Calculated properties

According to DFT-PBEsol, TaNbW2 (F-43m) has a bulk modulus K of 258 GPa.

At the DFT-PBEsol level, LaLu5IrTe2 (Amm2) shows a bulk modulus K of 65 GPa.

At the MACE-MPA-0 (machine-learned potential) level, Al5GaP4As2 (Cm) shows a bulk modulus K of 90 GPa.

At the PET-OMat-S (machine-learned potential) level, Hf4Ni4Si5Ge3 (Cm) shows a bulk modulus K of 149 GPa.

According to DFT-PBEsol, YMnVSi2 (I-4m2) (remark: doubtful) has a bulk modulus K of 132 GPa.

At the MACE-MPA-0 (machine-learned potential) level, TiCo5 (Cmmm) shows a bulk modulus K of 171 GPa.

According to SevenNet-l3i5+D3(BJ) (machine-learned potential), Ba2TiSnO6 (P4/mmm) has a bulk modulus K of 156 GPa.

According to PET-OMat-S (machine-learned potential), CrB4 (Immm) has a bulk modulus K of 275 GPa. In experiments on CrB4 (Pnnm), the bulk modulus is 230 GPa (powder, high-pressure X-ray diffraction).

According to DFT-r2SCAN, YScAl2 (P4/mmm) has a bulk modulus K of 72 GPa.

At the PET-OMAD-S (machine-learned potential) level, LaPtBN (P4/nmm) shows a bulk modulus K of 156 GPa.

According to PET-OMat-S (machine-learned potential), Zr6GeBi2 (P-62m) has a bulk modulus K of 100 GPa.

At the CHGNet 0.3.0 (machine-learned potential) level, kappa-Zr9Mo4O3 shows a bulk modulus K of 108 GPa.

At the PET-OMat-S (machine-learned potential) level, RuPt4Pd (P4/mmm) shows a bulk modulus K of 233 GPa.

According to PET-MAD-S 1.6 (machine-learned potential), BeCu3Se2Te2 (C2) has a bulk modulus K of 65 GPa.

At the DFT-PBEsol level, LaFe2PN (Cmcm) shows a bulk modulus K of 192 GPa.

At the DFT-r2SCAN level, CdHgZn2Te4 (I-4) shows a bulk modulus K of 45 GPa.

At the DFT-PBEsol level, HfTa3Sb4 (R3) shows a bulk modulus K of 150 GPa.

At the SevenNet-l3i5 (machine-learned potential) level, Cs2ZnCl2F3 (Cmmm) shows a bulk modulus K of 21 GPa.

At the DFT-PBEsol level, Cs3Au2Br (P4/mmm) shows a bulk modulus K of 15 GPa.

According to PET-OMAD-S (machine-learned potential), NbPdAu7 (Imm2) has a bulk modulus K of 171 GPa.

According to PET-MAD-S 1.6 (machine-learned potential), BaSr3S2H4 (Cm) has a bulk modulus K of 43 GPa.

According to PET-OMat-S (machine-learned potential), Hf4ZnGa (P4/mcc) has a bulk modulus K of 109 GPa.

At the PET-OMat-S (machine-learned potential) level, La8P4S3 (C2/m) shows a bulk modulus K of 64 GPa.

According to PET-OMat-S (machine-learned potential), Co3AgPd2Sb6 (R-3) has a bulk modulus K of 97 GPa.

At the MACE-MPA-0+D3(BJ) (machine-learned potential) level, HfPt3S8 (C2/m) shows a bulk modulus K of 53 GPa.

At the SevenNet-0 (machine-learned potential) level, Hf2Zr3C5 (C2/m) shows a bulk modulus K of 246 GPa.

According to PET-OMat-S (machine-learned potential), MgIn2Ru3Co6C3 (C2/m) has a bulk modulus K of 200 GPa.

At the PET-MAD-S 1.6 (machine-learned potential) level, ScTi2N3 (Immm) shows a bulk modulus K of 247 GPa.

According to SevenNet-0 (machine-learned potential), Na3SmBr6 (R-3) has a bulk modulus K of 16 GPa.

According to MACE-MPA-0 (machine-learned potential), ZrNbNO3 (P21) has a bulk modulus K of 176 GPa.

At the DFT-r2SCAN level, BaPtGaPbGe (Aem2) shows a bulk modulus K of 65 GPa.

At the DFT-PBEsol level, BaAgPdZn2 (F222) shows a bulk modulus K of 61 GPa.